Computed values

With LDA, we obtain for ordered Sn₀.₅Ge₀.₅Te (Cm) a volume of 28 Å³ per atom.
Calculations on NbW₂Si₆ (Fmmm) (uniaxially strained by -1% along [001]) with GGA-PBEsol yield a volume of 14 Å³ per atom.
With GGA-PBE, we obtain for Al5P3N2 (R3m) a volume of 16 Å³ per atom.
With GGA-PBE, we obtain for Ge5Si3 (P3m1) a volume of 22 Å³ per atom.
With PBE+U, we obtain for Cr₆OsO₁₂ (R3̄) a volume of 11 Å³ per atom.
Calculations on ZrSiS (P4/nmm) ((110) plane strained biaxially by +1.6%) with PET-MAD-S 1.6 (machine-learned potential) yield a volume of 18 Å³ per atom. In the lab, unstrained ZrSiS (P4/nmm) shows a volume of 16.86 Å³/atom (diffraction).
With GGA-PBE, we obtain for hexagonal FeNiGe a volume of 12 Å³ per atom.
Calculations on PbSbAsO₆ (P312) with MACE-MPA-0 (machine-learned potential) yield a volume of 14 Å³ per atom.
Calculations on ordered Hf₀.₅Zr₀.₅NF (P4̄m2) (uniaxially strained by +2% along [110]) with GGA-PBEsol yield a volume of 11 Å³ per atom.
Calculations on SiO2 (P6222) (+0.5% uniaxial strain along [1-100]) with r²SCAN yield a volume of 14 Å³ per atom. In the lab, unstrained SiO2 (P6222) shows a volume of 13.23 Å³/atom (diffraction).
With PET-MAD-S 1.6 (machine-learned potential), we obtain for MoP (P-6m2) (-2.4% biaxial strain in the (0001) plane) a volume of 14 Å³ per atom. In the lab, unstrained MoP (P-6m2) shows a volume of 14.35 Å³/atom (diffraction).
Calculations on RuCo₂NiSi₈ (Cm) with GGA-PBE yield a volume of 13 Å³ per atom.
With r²SCAN, we obtain for HfSi₂N₄ (Imma) a volume of 10 Å³ per atom.
With r²SCAN, we obtain for ordered Sn₀.₅Ge₀.₅ (P6₃mc) (uniaxially strained by -2.4% along [0001]) a volume of 28 Å³ per atom.
Calculations on InB₇N₄P₄ (Pmm2) with PBE+D3(BJ) yield a volume of 13 Å³ per atom.
With r²SCAN, we obtain for D022 TaAl₃ (uniaxially strained by -2% along [110]) a volume of 15 Å³ per atom. Experimentally, unstrained TaAl3 (I4/mmm) has a volume of 15.75 Å³/atom (293 K, diffraction).
Calculations on chalcopyrite CuGaSe₂ with GGA-PBE yield a volume of 23 Å³ per atom. When it is measured, the volume is 21.76 Å³/atom (293 K, diffraction).
Calculations on Hf4Nb5Fe4Sn (I4/mcm) with GGA-PBE yield a volume of 17 Å³ per atom.
With GGA-PBEsol, we obtain for ordered Cs₀.₅Rb₀.₅BiF₄ (P2/m) ((010) plane strained biaxially by +0.5%) a volume of 19 Å³ per atom.
Calculations on YGaN₂ (I4₁/amd) with SevenNet-l3i5 (machine-learned potential) yield a volume of 13 Å³ per atom.
With PET-OMat-S (machine-learned potential), we obtain for AlSb (P4/mmm) a volume of 26 Å³ per atom. In experiments on AlSb (F-43m), the volume is 28.86 Å³/atom (diffraction).
With GGA-PBEsol, we obtain for NbVO₅ (Cm) a volume of 13 Å³ per atom.
With GGA-PBEsol, we obtain for monoclinic HfO₂ (P2₁/c) ((001) plane strained biaxially by -2.25%) a volume of 11 Å³ per atom. In experiments on unstrained HfO2 (P21/c), the volume is 11.53 Å³/atom (diffraction).
With GGA-PBE, we obtain for NbMoN₂ (Pmm2) ((001) plane strained biaxially by -1.2%) a volume of 10 Å³ per atom.